Simulation summary

Compound, Space group, System, observed, Theory, Remark, Result
6H-CSi, No. 186, uniaxial strain ε = +0.5% along [11-20], "unstrained CSi (6-layer polytype, P63mc): volume 10.36 Å³/atom (diffraction)", GFN1-xTB (tight binding), -, mean atomic volume 11.3 Å³/atom
Ti5Cr2Rh intermetallic, No. 140, -, -, DFT-PBE, -, highest spin moment of any atom 1.130 μ_B
ordered Ta0.5Nb0.5N, No. 44, +1.5% isotropic strain within the (001) plane, -, DFT-PBE, -, calculated bandgap 0.50 eV
Al2O2Se, No. 139, -, -, DFT (LDA), -, enthalpy of formation -2.06 eV per atom
TaCuAl, Cmmm, -, -, MACE-MPA-0 (machine-learned potential), -, K0 147 GPa
NaCl-type CHf, -, -, "Debye temperature 461 K (NaCl type, 298 K, diffraction, X-ray Debye-Waller factors)", MACE-MPA-0 (machine-learned potential), -, vL (polycrystal) 6.677 km/s; transverse wave speed cT in a polycrystalline solid 4.037 km/s; Debye temperature from elastic constants 571.3 K
Cu6Zn intermetallic, No. 166, "+3% (0001) biaxial strain, out-of-plane dimension fixed", -, DFT-PBE, -, density of states within about 0.2 eV of the Fermi energy 0.293 states/eV per atom
Hf5N8Si, No. 216, -, -, PET-OMAD-S (machine-learned potential), without LO-TO splitting, highest-frequency Γ mode without LO–TO splitting 828 cm-1
B2CLuNi2, No. 139, uniaxial strain ε = +1.5% along [110], -, rev-vdW-DF2, -, density of states within about 0.2 eV of the Fermi energy 0.488 states/eV per atom
ordered Zr0.5Ti0.5O2, No. 119, -, ZrTiO4 (Pbcn): formation enthalpy -2024.1 kJ/mol (298 K), DFT-PBEsol, -, enthalpy of formation -3.31 eV per atom
A-type Lu2O3, No. 164, +1.5% isotropic strain within the (0001) plane, unstrained Lu2O3 (Ia-3): highest zone-centre phonon 612 cm⁻¹ (Raman), PBE+D3, without LO-TO splitting, highest-frequency Γ mode without LO–TO splitting 505 cm-1
F2Ge, No. 62, +3% isotropic strain within the (010) plane, -, PBE+D3(BJ), -, strain energy 0.769 meV per atom; average in-plane stress (tensile positive) 0.692 GPa
cubic SrTiO3, Pm-3m, +2% biaxial strain in the (110) plane, -, DFT-PBE, -, strain energy 9.823 meV per atom; average in-plane stress (tensile positive) 6.465 GPa
barium strontium zirconium oxide (BaSrZr2O6), No. 38, -, -, SevenNet-l3i5 (machine-learned potential), -, lowest zone-center optical phonon frequency (negative if imaginary) -35.72 cm-1
CdAlGaTe4, I-4, -, -, SevenNet-l3i5 (machine-learned potential), -, enthalpy of formation -0.44 eV per atom
ordered PtGe0.5Si0.5, No. 11, -, -, DFT-r2SCAN, doubtful: it includes the strain energy of another functional's geometry, enthalpy of formation -0.59 eV per atom